| compound | space group | system | method | remark | result | measured |
|---|---|---|---|---|---|---|
| β-GaSe | P6_3/mmc | at a pressure of 0.5 GPa | PBE+D3(BJ) | - | orientationally averaged effective hole mass (harmonic average) 0.207 m_0 | GaSe (hexagonal, P63/mmc) at ambient pressure: hole mass 0.8 m_e (in the basal plane) |
| Ru2Ni2CuAl5 | P2/m | +2.4% [001] uniaxial strain | GGA-PBE | - | N(E) within ~0.2 eV of EF 0.342 states/eV per atom | - |
| BiSbSe2Te | - | sheet | GGA-PBEsol | - | orientationally averaged effective hole mass (harmonic average) 0.636 m_0 | - |
| W2SSe3 | - | sheet | GGA-PBE | doubtful | E_vac − E_CBM 3.48 eV | - |
| BaPb2C2O6F2 | R-3m | -2.25% biaxial strain parallel to (10-10) | HSE06@PBE | - | calculated E_gap 5.17 eV | - |
| GeSi2O6 | C2 | - | rigid-ion Morse (force field) | - | volume 13.7 A^3/atom | - |
| GaAl6 | C2/m | - | GGA-PBEsol | - | volume 16.3 A^3/atom | - |
| CoVSi2 | P2_1 | - | r²SCAN | doubtful: it includes the strain energy of another functional's geometry | heat of formation -0.38 eV per atom | - |
| SrAl2ZrO6 | R32 | at 4.5 GPa | PET-OMat-S (machine-learned potential) | - | volume 10.3 A^3/atom | - |
| Fe3Co2Pd2 | R3m | - | EAM (force field) | without LO-TO splitting | highest Γ-point phonon frequency 271 cm-1 | - |
| HfSiO4 | F-43m | lattice parameters set to GeSiO4 values | GGA-PBEsol | - | calculated Eg^dir 5.124 eV | - |
| HgFeAl4S8 | F-43m | - | GGA-PBE | - | N(E) within ~0.4 eV of EF 0.196 states/eV per atom; spin polarisation of the electronic states near the Fermi level -99.06 %; largest atomic spin magnetic moment 3.160 Bohr magnetons | - |
| HfTi2VO8 | Cm | - | r²SCAN | - | cell length a 12.42 Å; lattice parameter b 3.801 Å; unit-cell parameter c 6.623 Å; ρ 5.034 g/cm3; ⟨dNN⟩ 1.863 Å; β (conventional cell) 107.0 deg | - |
| CaAg | Cmcm | - | revTPSS | doubtful: it includes the strain energy of another functional's geometry | heat of formation -0.23 eV per atom | formation enthalpy -56 kJ/mol (alpha-TlI type, solution calorimetry) |
| Al3In | I4/mmm | -1% biaxial strain parallel to (001) | DFT-LDA | doubtful: the k-mesh, or the interpolation on it, may be too coarse | energy relative to the unstrained structure 0.732 meV per atom; mean biaxial stress (tension positive) -0.667 GPa | - |
| SiSn | F-43m | -1% [111] uniaxial strain | GFN1-xTB (tight binding) | - | volume 27.3 A^3/atom | - |